When In3Te4 [Fd-3m] is calculated with DFT-PBE, the lowest zone-center optical phonon frequency (negative if imaginary) is 21.99 cm^-1.

We ran hybrid DFT (HSE06) on trigonal Pb<sub>3</sub>SeTe<sub>2</sub> [P-3m1, no. 164] (P = 1 GPa) and found that its calculated direct gap E<sub>g</sub>,dir is 1.065 eV.

When orthorhombic CsCu<sub>2</sub>Cl<sub>3</sub> [Cmcm, no. 63] (+0.8% isotropic strain within the (001) plane) is calculated with DFT (r2SCAN) (remark: doubtful), the m<sub>h</sub>* (harmonic average over directions) is 4.126 m_0.

When a free-standing 2D crystal of GeSSe (in-plane strain: +1%, biaxial) is calculated with DFT-PBEsol (remark: doubtful), the ionization potential is 6.06 eV.

When tetragonal HfZr<sub>2</sub>NbO<sub>8</sub> [P-4m2, no. 115] (+1.5% isotropic strain within the (001) plane) is calculated with DFT-PBE (remark: doubtful: the average over energy may be far from the value at the Fermi level itself, and can even change the other way), the D(E) averaged from about 0.4 eV below to about 0.4 eV above E<sub>F</sub> is 0.251 states/eV per atom.

When baddeleyite-type hafnia (uniaxial strain ∥ [010]: +1.6%) is calculated with DFT (r2SCAN), the m<sub>h</sub>* (harmonic average over directions) is 2.728 m_0.

We ran DFT-PBE on B1 rubidium chloride (remark: without LO-TO splitting) and found that its highest-frequency Γ mode without LO–TO splitting is 102 cm^-1. Experiment gives RbCl (Fm-3m) a highest zone-centre phonon of 118 cm⁻¹ (film, far-infrared transmission).

When cristobalite-like germanium diselenide [I-42d, no. 122] (uniaxial strain ∥ [100]: -0.8%) is calculated with DFT (LDA), the m<sub>h</sub>* (harmonic average over directions) is 0.373 m_0.